DFT results

With r²SCAN, we obtain for trigonal Ga₂Rh₂ScLa (P3̄m1) a B_0 of 100 GPa.

Calculations on MgNiB4 (Cmmm) with r²SCAN yield a B_0 of 194 GPa.

With r²SCAN, we obtain for monoclinic MnZn₄S₅ (Cm) a B_0 of 75 GPa.

With r²SCAN, we obtain for rhombohedral ZnIr₂NiSc₄ (R3̄m) a B_0 of 137 GPa.

With r²SCAN, we obtain for trigonal In₆PdCa₂ (P3̄m1) a B_0 of 54 GPa.

Calculations on monoclinic V₄Ba₂Te₃O₁₈ (C2/c) with r²SCAN yield a B_0 of 36 GPa.

With r²SCAN, we obtain for Sc6Ga2CO (Fm-3m) a B_0 of 109 GPa.

With r²SCAN, we obtain for hexagonal Ni₃MgB₂ (P6₄22) a B_0 of 208 GPa.

Calculations on Sc3Ru2Zn (P-3m1) with r²SCAN yield a B_0 of 127 GPa.

Calculations on rhombohedral Cu₄SiP₁₀ (R3m) with r²SCAN yield a B_0 of 86 GPa.

With r²SCAN, we obtain for Sr2AgSi2 (C2/m) a B_0 of 45 GPa.

With r²SCAN, we obtain for tetragonal BiIr₂Y₅ (I4/mcm) a B_0 of 61 GPa.

Calculations on monoclinic SnAgLa₂ (P2₁/m) with r²SCAN yield a B_0 of 53 GPa.

Calculations on LaMo2O7F (P2/c) with r²SCAN yield a B_0 of 64 GPa.

Calculations on orthorhombic CrW₃V₂ (Cmmm) with r²SCAN yield a B_0 of 274 GPa.

With r²SCAN, we obtain for orthorhombic Cu₃Te₂Se (Imm2) a B_0 of 66 GPa.

With r2SCAN+U, we obtain for cubic Mn₇SrO₁₂ a B_0 of 197 GPa.

With r²SCAN, we obtain for monoclinic GaZn₂AgSe₄ (Pm) a B_0 of 57 GPa.

Calculations on monoclinic Se₂S (C2) with r2SCAN+rVV10 yield a B_0 of 19 GPa.

Calculations on rhombohedral bismuth triiodide with r2SCAN+rVV10 yield a B_0 of 12 GPa. As measured, it has a bulk modulus of 14 GPa (trigonal layered R-3, synchrotron XRD in diamond anvil cell).

With r²SCAN, we obtain for triclinic AgY₃O₆ (P1̄) a B_0 of 149 GPa.

With r²SCAN, we obtain for tetragonal InPt₄Mg₃ (I4/mmm) a B_0 of 146 GPa.

Calculations on hexagonal In₄Ni₂Sc₃ (P6̄) with r²SCAN yield a B_0 of 92 GPa.

Calculations on rhombohedral CrSn₃P₆O₂₄ (R3) with r²SCAN yield a B_0 of 61 GPa.

With r²SCAN, we obtain for Na2WO4 (Fd-3m) a B_0 of 60 GPa.

With r²SCAN, we obtain for Mg5InSn6 (Immm) a B_0 of 50 GPa.

With r²SCAN, we obtain for hexagonal AlPtZr (P6̄2m) a B_0 of 166 GPa.

With r²SCAN, we obtain for monoclinic Hf₂CuF₁₁ (C2/c) a B_0 of 64 GPa.

Calculations on hexagonal Zn₄Mg₆Sr (P6̄m2) with r²SCAN yield a B_0 of 45 GPa.

With r²SCAN, we obtain for tetragonal InCu₂Mg₂ (P4/mbm) a B_0 of 71 GPa.

Calculations on monoclinic KH₃FPO₄ (P2₁/c) with r²SCAN yield a B_0 of 20 GPa.

With r2SCAN+U, we obtain for rhombohedral MoV₂CrO₆ (R3) a B_0 of 218 GPa.